Calculated properties

1. Ca<sub>4</sub>Se<sub>3</sub>Te (R3m, No. 160), temperature: 300: Boltzmann equation in PET-MAD, on a structure that the potential relaxed and DFT didn't relative weight of the Wigner coherence term in κ<sub>lat</sub> at room temperature (BTE with an ML interatomic potential) 2.12 %, relative contribution of four-phonon processes to the scattering of heat-carrying modes at room temperature, from the Boltzmann transport equation with a machine-learned potential 13.5 %, phonon mean free path at 50% cumulative lattice thermal conductivity at room temperature (BTE, machine-learning potential) 21.0 nm, lattice contribution to the a-axis thermal conductivity at room temperature (MLFF + BTE) 4.28 W/(m·K), lattice thermal conductivity along the b axis at room temperature from the Boltzmann transport equation with a machine-learning potential 4.28 W/(m·K), κ<sub>L</sub>,c(300 K) from MLIP + phonon BTE 1.77 W/(m·K)
2. Ga<sub>2</sub>Na<sub>4</sub>Ni<sub>3</sub>O<sub>10</sub> (P-1, No. 2), temperature: 300: Boltzmann equation in PET-OMat, on a structure that the potential relaxed and DFT didn't relative weight of the Wigner coherence term in κ<sub>lat</sub> at room temperature (BTE with an ML interatomic potential) 8.16 %, relative contribution of four-phonon processes to the scattering of heat-carrying modes at room temperature, from the Boltzmann transport equation with a machine-learned potential 3.3 %, phonon mean free path at 50% cumulative lattice thermal conductivity at room temperature (BTE, machine-learning potential) 20.6 nm, lattice contribution to the a-axis thermal conductivity at room temperature (MLFF + BTE) 7.40 W/(m·K), lattice thermal conductivity along the b axis at room temperature from the Boltzmann transport equation with a machine-learning potential 4.80 W/(m·K), κ<sub>L</sub>,c(300 K) from MLIP + phonon BTE 4.70 W/(m·K)
3. AlSiTe (R-3m, No. 166), temperature: 300: Boltzmann equation in PET-OMAD, on a structure that the potential relaxed and DFT didn't relative weight of the Wigner coherence term in κ<sub>lat</sub> at room temperature (BTE with an ML interatomic potential) 0.26 %, relative contribution of four-phonon processes to the scattering of heat-carrying modes at room temperature, from the Boltzmann transport equation with a machine-learned potential 11.4 %, phonon mean free path at 50% cumulative lattice thermal conductivity at room temperature (BTE, machine-learning potential) 105.7 nm, lattice contribution to the a-axis thermal conductivity at room temperature (MLFF + BTE) 27.94 W/(m·K), lattice thermal conductivity along the b axis at room temperature from the Boltzmann transport equation with a machine-learning potential 27.94 W/(m·K), κ<sub>L</sub>,c(300 K) from MLIP + phonon BTE 2.01 W/(m·K)
4. MnNiO<sub>4</sub>Zn (Imma, No. 74), temperature: 300: Boltzmann equation in PET-OMat, on a structure that the potential relaxed and DFT didn't relative weight of the Wigner coherence term in κ<sub>lat</sub> at room temperature (BTE with an ML interatomic potential) 1.75 %, relative contribution of four-phonon processes to the scattering of heat-carrying modes at room temperature, from the Boltzmann transport equation with a machine-learned potential 5.6 %, phonon mean free path at 50% cumulative lattice thermal conductivity at room temperature (BTE, machine-learning potential) 101.0 nm, lattice contribution to the a-axis thermal conductivity at room temperature (MLFF + BTE) 14.88 W/(m·K), lattice thermal conductivity along the b axis at room temperature from the Boltzmann transport equation with a machine-learning potential 20.68 W/(m·K), κ<sub>L</sub>,c(300 K) from MLIP + phonon BTE 17.92 W/(m·K)
5. Ca<sub>2</sub>O<sub>3</sub>V (P-3m1, No. 164), temperature: 300: Boltzmann equation in PET-OMat, on a structure that the potential relaxed and DFT didn't relative weight of the Wigner coherence term in κ<sub>lat</sub> at room temperature (BTE with an ML interatomic potential) 4.14 %, relative contribution of four-phonon processes to the scattering of heat-carrying modes at room temperature, from the Boltzmann transport equation with a machine-learned potential 7.8 %, phonon mean free path at 50% cumulative lattice thermal conductivity at room temperature (BTE, machine-learning potential) 20.5 nm, lattice contribution to the a-axis thermal conductivity at room temperature (MLFF + BTE) 20.60 W/(m·K), lattice thermal conductivity along the b axis at room temperature from the Boltzmann transport equation with a machine-learning potential 20.60 W/(m·K), κ<sub>L</sub>,c(300 K) from MLIP + phonon BTE 14.02 W/(m·K)
6. Cr<sub>2</sub>O<sub>11</sub>Si<sub>4</sub> (P-1, No. 2), temperature: 300: Boltzmann equation in PET-OMat, on a structure that the potential relaxed and DFT didn't relative weight of the Wigner coherence term in κ<sub>lat</sub> at room temperature (BTE with an ML interatomic potential) 21.00 %, relative contribution of four-phonon processes to the scattering of heat-carrying modes at room temperature, from the Boltzmann transport equation with a machine-learned potential 12.0 %, phonon mean free path at 50% cumulative lattice thermal conductivity at room temperature (BTE, machine-learning potential) 13.6 nm, lattice contribution to the a-axis thermal conductivity at room temperature (MLFF + BTE) 3.11 W/(m·K), lattice thermal conductivity along the b axis at room temperature from the Boltzmann transport equation with a machine-learning potential 2.57 W/(m·K), κ<sub>L</sub>,c(300 K) from MLIP + phonon BTE 2.37 W/(m·K)
7. Ni<sub>3</sub>TeO<sub>6</sub> (trinickel tellurate) (Ia-3, No. 206), temperature: 300: Boltzmann equation in PET-OMat, on a structure that the potential relaxed and DFT didn't relative weight of the Wigner coherence term in κ<sub>lat</sub> at room temperature (BTE with an ML interatomic potential) 13.36 %, relative contribution of four-phonon processes to the scattering of heat-carrying modes at room temperature, from the Boltzmann transport equation with a machine-learned potential 4.1 %, phonon mean free path at 50% cumulative lattice thermal conductivity at room temperature (BTE, machine-learning potential) 55.6 nm, lattice contribution to the a-axis thermal conductivity at room temperature (MLFF + BTE) 5.62 W/(m·K), lattice thermal conductivity along the b axis at room temperature from the Boltzmann transport equation with a machine-learning potential 5.62 W/(m·K), κ<sub>L</sub>,c(300 K) from MLIP + phonon BTE 5.62 W/(m·K)
8. zircon lutetium vanadate, temperature: 300: Boltzmann equation in PET-MAD, on a structure that the potential relaxed and DFT didn't relative weight of the Wigner coherence term in κ<sub>lat</sub> at room temperature (BTE with an ML interatomic potential) 5.55 %, relative contribution of four-phonon processes to the scattering of heat-carrying modes at room temperature, from the Boltzmann transport equation with a machine-learned potential 7.8 %, phonon mean free path at 50% cumulative lattice thermal conductivity at room temperature (BTE, machine-learning potential) 25.0 nm, lattice contribution to the a-axis thermal conductivity at room temperature (MLFF + BTE) 5.62 W/(m·K), lattice thermal conductivity along the b axis at room temperature from the Boltzmann transport equation with a machine-learning potential 5.62 W/(m·K), κ<sub>L</sub>,c(300 K) from MLIP + phonon BTE 8.50 W/(m·K) [experimental value: thermal conductivity 7.5 W/(m K) (single crystal, along a, undoped, approximate literature average), thermal conductivity 8 W/(m K) (single crystal, along c, undoped, approximate literature average)]
9. In<sub>6</sub>S<sub>7</sub> (hexaindium heptasulfide) (P2<sub>1</sub>/m, No. 11), temperature: 300: Boltzmann equation in PET-MAD, on a structure that the potential relaxed and DFT didn't relative weight of the Wigner coherence term in κ<sub>lat</sub> at room temperature (BTE with an ML interatomic potential) 33.42 %, relative contribution of four-phonon processes to the scattering of heat-carrying modes at room temperature, from the Boltzmann transport equation with a machine-learned potential 12.6 %, phonon mean free path at 50% cumulative lattice thermal conductivity at room temperature (BTE, machine-learning potential) 4.8 nm, lattice contribution to the a-axis thermal conductivity at room temperature (MLFF + BTE) 0.60 W/(m·K), lattice thermal conductivity along the b axis at room temperature from the Boltzmann transport equation with a machine-learning potential 1.33 W/(m·K), κ<sub>L</sub>,c(300 K) from MLIP + phonon BTE 0.53 W/(m·K)
10. Cu2ZnSnS4 (I-4), temperature: 300: Boltzmann equation in PET-MAD, on a structure that the potential relaxed and DFT didn't relative weight of the Wigner coherence term in κ<sub>lat</sub> at room temperature (BTE with an ML interatomic potential) 2.30 %, relative contribution of four-phonon processes to the scattering of heat-carrying modes at room temperature, from the Boltzmann transport equation with a machine-learned potential 19.9 %, phonon mean free path at 50% cumulative lattice thermal conductivity at room temperature (BTE, machine-learning potential) 155.2 nm, lattice contribution to the a-axis thermal conductivity at room temperature (MLFF + BTE) 6.49 W/(m·K), lattice thermal conductivity along the b axis at room temperature from the Boltzmann transport equation with a machine-learning potential 6.49 W/(m·K), κ<sub>L</sub>,c(300 K) from MLIP + phonon BTE 6.84 W/(m·K) [experimental value: thermal conductivity 5.1 W/(m K) (single crystal, 295 K, 3-omega method), thermal conductivity 4.72 W/(m K) (300 K)]
11. La<sub>2</sub>O<sub>2</sub>S (lanthanum oxysulphide) (P-3m1, No. 164), temperature: 300: Boltzmann equation in PET-OMat, on a structure that the potential relaxed and DFT didn't relative weight of the Wigner coherence term in κ<sub>lat</sub> at room temperature (BTE with an ML interatomic potential) 1.40 %, relative contribution of four-phonon processes to the scattering of heat-carrying modes at room temperature, from the Boltzmann transport equation with a machine-learned potential 4.7 %, phonon mean free path at 50% cumulative lattice thermal conductivity at room temperature (BTE, machine-learning potential) 61.0 nm, lattice contribution to the a-axis thermal conductivity at room temperature (MLFF + BTE) 9.32 W/(m·K), lattice thermal conductivity along the b axis at room temperature from the Boltzmann transport equation with a machine-learning potential 9.32 W/(m·K), κ<sub>L</sub>,c(300 K) from MLIP + phonon BTE 6.96 W/(m·K) [experimental value: thermal conductivity 0.05 W/(cm K), or 5 W/(m K) (hexagonal, single crystal)]
12. KZnF<sub>3</sub> (potassium zinc trifluoride) (Pm-3m, No. 221), temperature: 300: Boltzmann equation in PET-MAD, on a structure that the potential relaxed and DFT didn't relative weight of the Wigner coherence term in κ<sub>lat</sub> at room temperature (BTE with an ML interatomic potential) 14.00 %, relative contribution of four-phonon processes to the scattering of heat-carrying modes at room temperature, from the Boltzmann transport equation with a machine-learned potential 24.0 %, phonon mean free path at 50% cumulative lattice thermal conductivity at room temperature (BTE, machine-learning potential) 3.3 nm, lattice contribution to the a-axis thermal conductivity at room temperature (MLFF + BTE) 3.46 W/(m·K), lattice thermal conductivity along the b axis at room temperature from the Boltzmann transport equation with a machine-learning potential 3.46 W/(m·K), κ<sub>L</sub>,c(300 K) from MLIP + phonon BTE 3.46 W/(m·K) [experimental value: thermal conductivity 5.5 W/(m K) (295 K)]